Simulation summary

| formula | space group | method | result | lab value |
|---|---|---|---|---|
| KSbSe2 | C2/c, no. 15 | HSE06 hybrid DFT | calculated minimum vertical gap between the valence and conduction bands 1.87 eV | - |
| NaSbS2 | R-3m, no. 166 | HSE06 hybrid DFT | calculated minimum vertical gap between the valence and conduction bands 1.74 eV | NaSbS2 (alloy, Fm-3m): smallest direct gap 2.0 eV (film, optical absorption) |
| Li2MgSiS4 | Pmn21, no. 31 | HSE06 hybrid DFT | calculated minimum vertical gap between the valence and conduction bands 4.49 eV | - |
| RbTlO2 | R-3m | HSE06 hybrid DFT | calculated minimum vertical gap between the valence and conduction bands 2.20 eV; density ρ 8.02 g/cm^3; ΔE vs. competing phases -33 meV atom⁻¹ | - |
| Cs3AlF6 | Fm-3m, no. 225 | PBE0 | calculated minimum vertical gap between the valence and conduction bands 9.20 eV; density ρ 4.41 g/cm^3 | - |
| NaSbSe2 | C2/c, no. 15 | HSE06 hybrid DFT | calculated minimum vertical gap between the valence and conduction bands 0.90 eV | NaSbSe2 (Fm-3m): band gap 1.3 eV (298 K, approximate) |